## wurtzite AlN (P63mc)
GW (G0W0 from PBE) results
computed band gap: 5.50 eV
experiment: band gap 6.28 eV

## La3Pt3Sb4 (I-43d)
r2SCAN results
computed band gap: 0.00 eV

## Cu2ZnHfS4 (I-4, tetragonal)
PBEsol results
computed band gap: 1.28 eV

## GaAl2N3 (P3m1), -1% biaxial strain in the (0001) plane
PBE results
computed band gap: 2.81 eV
experiment: GaAl2N3 (alloy, P63mc): band gap 4.87 eV (film, optical transmittance and reflectance)

## Cd3In2SiO8 (Cm, monoclinic)
r2SCAN results
computed band gap: 0.84 eV

## PbSrHf2O6 (P-6m2, hexagonal)
PBEsol results
computed band gap: 2.50 eV

## RbO4I (F-43m, cubic)
PBEsol results
computed band gap: 2.54 eV

## Ru4GeSi3 (R3), -0.75% uniaxial strain along [0001]
HSE06@PBE results
remark: doubtful: the step to a band edge, which was taken from another method's bands, may not hold here
computed band gap: 0.27 eV